Q: What does HSE06@PBE give for Ge₂ZrSiO₆ [Pmm2]?
A: The theoretical band gap is 2.7 eV.

Task: estimate the hybrid DFT (HSE06) result for ordered Si₀.₅Ge₂.₅P₄ [Pm].
Answer: theoretical band gap 0.2 eV

Q: What does GW (G0W0 from PBE) give for Tl3AsSe3 [R3m]?
A: The theoretical band gap is 1.4 eV.
Experiment gives it a band gap of 1.3 eV.

Q: What does GW (G0W0 from PBE) give for c-boron monophosphide?
A: The theoretical band gap is 1.9 eV.
Measurements on it find a band gap of 2.2 eV (powder, optical spectroscopy).

Q: What does revPBE give for CrN (chromium(III) nitride) [I4/mmm]?
A: The theoretical band gap is 0.0 eV.

Task: estimate the hybrid DFT (HSE06) result for ScAl5N6 [C2/m] (+2% uniaxial strain along [010], other dimensions held).
Answer: theoretical band gap 3.8 eV

Q: What does HSE06@PBE give for ordered Ba₀.₅Sr₀.₅ZrO₃ [Imm2] (-3% (010) biaxial strain)?
A: The theoretical band gap is 5.5 eV.

Task: estimate the SCAN result for Mg2Zn3O5 [Cm] (-0.5% biaxial strain in the (001) plane).
Answer: theoretical band gap 2.0 eV
Experimentally, Zn0.6Mg0.4O (alloy, wurtzite, P63mc) has an optical gap of 4.35 eV (film, 298 K, direct-gap plot, excitonic edge, barrier layer, optical transmittance).

Task: estimate the DFT (LDA) result for In2Ga2N3As [Pmm2].
Answer: theoretical band gap 0.0 eV

Task: estimate the GW (G0W0 from LDA) result for tetragonal bismuth(III) oxybromide [P4/nmm] (+1.5% strain applied along the [100] axis).
Answer: theoretical band gap 3.2 eV
In the lab, unstrained BiOBr (P4/nmm) shows a band gap of 2.83 eV (powder, diffuse reflectance).

Q: What does MS2 give for NaMo₂O₄ [I4₁/amd]?
A: The theoretical band gap is 0.0 eV.

Q: What does DFT (PBEsol) give for RuNi₃Si₄ [Pm]?
A: The theoretical band gap is 0.0 eV.